Measurements on UPtSn (F-43m) find a volume of 24.14 Å³/atom (diffraction).
Task: estimate the r²SCAN+rVV10 result for half-Heusler UPtSn.
Answer: atomic volume 24 A^3/atom

Q: What does r²SCAN give for the (101) surface of VNiSi [Pnma]?
A: The surface energy per unit area is 2.5 J/m^2.

Q: What does HSE06 give for LiGaSi2O6 clinopyroxene [C2/c]?
A: The calculated lowest direct bandgap is 6.62 eV and the calculated density is 3.72 g/cc.

Q: What does r²SCAN give for a (210) slab of protactinium cobalt silicide PaCoSi [Pnma] (ISPIN = 1)?
A: The work function is 3.2 eV.

Q: What does r²SCAN+rVV10 give for a (0001) slab of cesium rubidium scandium oxide CsRbSc2O4 [P-6m2]?
A: The ionization potential (IP) is 2.0 eV.

Task: estimate the r²SCAN+rVV10 result for CaSnF6 [P42/mcm].
Answer: magnetization M 0.0 Bohr magnetons per atom

Q: What does derived from HSE06, and from the study of self-trapping (r²SCAN+rVV10, with the carrier's self-interaction removed), with any spin-orbit correction give for SrC2-II?
A: The calculated band gap (including any spin-orbit correction) minus the self-trapped hole level depth is 2.19 eV.

Q: What does DD-RSH-CAM with spin-orbit coupling give for MgAlSbTe [Pca21]?
A: The calculated DD-RSH-CAM Eg(min. direct) − Eg(fundamental) is 0.18 eV.

Experimentally, Cd2GeO4 (Pnma) has a band gap of 3.15 eV (indirect).
Q: What does HSE06 give for olivine Cd2GeO4?
A: The calculated lowest direct bandgap is 2.80 eV and the calculated SOC-corrected band gap is 2.79 eV.

Q: What does r²SCAN+rVV10 give for SrLaMnAlO6 [F-43m]?
A: The bulk modulus K is 201 GPa.

Q: What does HSE06 give for the actinium zirconium oxide Ac2Zr2O7 [Imma]?
A: The magnetization M is 0.0 Bohr magnetons per atom.

In experiments on BiAsO4 (phase not stated), the density is 7.14 g/cm³.
Q: What does r²SCAN give for BiAsO4 [I41/amd]?
A: The calculated density is 6.76 g/cc, the energy above the convex hull of competing phases is 17 meV/atom and the cohesive energy (E_coh) is 4.16 eV per atom.